Calculated properties

AuSb3 [P4/mmm]
functional: rSCAN
remark: doubtful: it includes the strain energy of another functional's geometry
formation energy from the elements: 0.1 eV per atom

Mg4ZrSnSi2N8 [P1]
functional: PBEsol
theoretical density: 4.021 g cm⁻³
⟨dNN⟩: 1.868 Å
a-axis lattice constant: 5.206 Å
lattice constant b: 5.666 Å
c: 6.655 Å
mean distance d_avg of the 4 nearest atoms from the Zr site: 2.063 Å

Ca2LaTaN4 [I-4m2]
functional: WC
remark: doubtful
D(E) averaged from about 0.2 eV below to about 0.2 eV above EF: 0.048 states/eV per atom

Sc5In2N7 [R-3m]
functional: MACE-MPA-0 (machine-learned potential)
volume: 12 Å³/atom

ScMo2Cr [P2/m], under biaxial strain of +2% in the (100) plane
functional: PBEsol
volume: 15 Å³/atom

Ti3Ni3Al2 [Pm], ε_[001] = -2%, uniaxial
functional: PBE
D(E) averaged from about 0.2 eV below to about 0.2 eV above EF: 0.888 states/eV per atom

ReO3-type WO3, ε_[001] = -2%, uniaxial
functional: LDA
theoretical energy gap: 0.5 eV
lab value: unstrained WO3 (γ, monoclinic I): band gap 2.6 eV (298 K)

In3GaSe2S2 [R3m], +0.8% biaxial strain in the (0001) plane
functional: rev-vdW-DF2
strain energy: 0.792 meV/atom
avg. in-plane stress (+ = tension): 0.639 GPa

Zr6FeTeS [P-6]
functional: PBEsol
volume: 19 Å³/atom

NiTlFeO4 [Pnma]
functional: PBE+U
magnetization M: 0.0 μ_B/atom

CaMgZn4As4 [P2/m], under biaxial strain of -2.4% in the (001) plane
functional: PBEsol
lowest optical-branch frequency at the BZ center (negative for an imaginary mode): 66.66 1/cm

WSSe [P3m1], under uniaxial strain of +1.5% in the [11-20] direction, other dimensions fixed
functional: GFN1-xTB (tight binding)
hole effective mass (harmonic mean over directions): 0.798 mₑ
strain energy: 2.315 meV/atom
uniaxial stress (tension positive): 2.718 GPa

ordered PbSe0.5Te0.5 [R-3m], constrained to the Sn2SeTe lattice
functional: HSE06
theoretical minimum vertical band gap: 0.633 eV
lab value: unstrained PbSe0.5Te0.5 (alloy, Fm-3m): band gap 0.3 eV (300 K, optical gap)

Ba2Sb [I4/mmm]
functional: PBEsol
elastic stiffness constant C33: 69.01 GPa
elastic stiffness constant C44: 12.38 GPa
Poisson's ratio from the Hill-averaged bulk and shear moduli: 0.243
longitudinal sound velocity vl (polycrystalline): 2.946 km/s
shear sound speed (polycrystalline): 1.718 km/s
θD from the mean sound velocity: 164.6 K

Cd2Bi [P6/mmm], constrained to the In2Bi lattice
functional: PBEsol
remark: doubtful
D(E) averaged from about 0.2 eV below to about 0.2 eV above EF: 0.553 states/eV per atom

CoSe [P63/mmc], ε_[0001] = +1%, uniaxial
functional: PBEsol
a-axis lattice constant: 3.544 Å
c: 5.166 Å
theoretical density: 8.152 g cm⁻³
⟨dNN⟩: 2.420 Å
min. Co–1NN distance: 2.420 Å
maximum first-shell bond length around cobalt: 2.583 Å
lab value: unstrained CoSe (NiAs type, P63/mmc): a = 3.629, c = 5.301 Å, density 7.65 g/cm³